First-principles data

Within r²SCAN, CsAu2RhCl6 (R-3, no. 148) is found to have a mass density of 4.608 g/cm^3, an avg. NN distance r_NN of 2.486 Å, a lattice parameter a of 6.747 Å, a c of 23.11 Å and a mean Au-site bond distance (CN = 6) of 2.973 Å.
RbAsCl3F (P1, no. 1) was studied in GGA-PBEsol (remark: doubtful), where its mean shortest distance from F to any other atom equals 1.764 Å.
Within GGA-PBEsol, NiZnTe (P4/nmm, no. 129) is found to have a V/N of 16.9 Å³ per atom.
Within DFT-LDA, Al3AsSb2 (P3m1) (remark: doubtful: it includes the strain energy of another functional's geometry) is found to have an enthalpy of formation of -0.23 eV/atom.
FeIr4 (R-3m, no. 166) was studied in OFR2, where its V/N equals 13.7 Å³ per atom.
Within HSE, ordered Mg0.25Cd0.5Hg0.25S0.5Se0.5 (Pm, no. 6) is found to have a maximum phonon frequency at Γ (simulation cell) of 325.8 cm^-1 and a ΔE_mix vs. Pmm2 Cd3HgS2Se2 and Pmm2 Mg3HgS2Se2 of 0.923 meV/atom.
Within r²SCAN, tungsten tetraboride (P6_3/mmc, no. 194) is found to have a ρ(300 K) of 13.2 μΩ-cm.
Within GGA-PBEsol, Mn3Sn (Pm-3m, no. 221) (remark: not the ground state) is found to have an electronic density of states near the Fermi level (within about 0.2 eV) of 1.383 states/eV per atom, an average v_F of 1.735 10⁵ m/s, a degree of spin polarisation around E_F of 2.25 % and a maximum local spin moment of 2.009 Bohr magnetons. When Mn3Sn (hexagonal, AB-stacked breathing kagome, P63/mmc) is measured, the ordered moment is 3 μB (for Mn, neutron diffraction).